First-principles data

We ran r2SCAN on Al1 Li2 Na3 O8 Si2 (space group Cmce) and found that its volume is 11.4 Å³/atom.

We ran r2SCAN on Mg5 Rh3 Sb1 (space group Fmm2) and found that its volume is 17.6 Å³/atom.

When LiPdCuAu (space group P4/nmm) is calculated with r2SCAN, the volume is 13.7 Å³/atom.

When Ca1 Co4 Cu3 O12 (space group Immm) is calculated with r2SCAN, the volume is 9.4 Å³/atom.

When MgCoFe4O8 (space group R3m) is calculated with r2SCAN+U, the volume is 10.6 Å³/atom.

We ran r2SCAN+rVV10 on K1 P1 Pb1 S4 (space group Pnma) and found that its volume is 25.5 Å³/atom. Experimentally, it has a volume of 26.24 Å³/atom (diffraction).

When Al1 H6 K3 Na1 (space group P-3m1) is calculated with r2SCAN, the volume is 19.6 Å³/atom.

When LuNi2Sn2 (space group P21/m) is calculated with r2SCAN, the volume is 18.7 Å³/atom.

We ran r2SCAN+rVV10 on Al1 Cs6 Sb3 (space group P21/m) and found that its volume is 43.5 Å³/atom. In experiments on it, the volume is 44.02 Å³/atom (diffraction).

We ran r2SCAN+rVV10 on Os3 S2 Ta9 W4 (space group P4mm) and found that its volume is 16.5 Å³/atom.

We ran r2SCAN on B2 Na1 Pt3 (space group P6/mmm) and found that its volume is 14.0 Å³/atom.

We ran PBEsol on La13Rh4Sb9Se4 (space group R3) and found that its volume is 29.0 Å³/atom.

When Cr1 Na1 O4 Tc1 (space group Cmc21) is calculated with r2SCAN+U, the volume is 10.4 Å³/atom.

When TlCrCl3 (space group P21/c) is calculated with r2SCAN+U+rVV10, the volume is 24.7 Å³/atom.

We ran r2SCAN+rVV10 on Hg1 Mo1 Te1 (space group P63/mmc) and found that its volume is 26.6 Å³/atom.

When LuV2Ga4 (space group I4/mmm) is calculated with r2SCAN, the volume is 15.7 Å³/atom.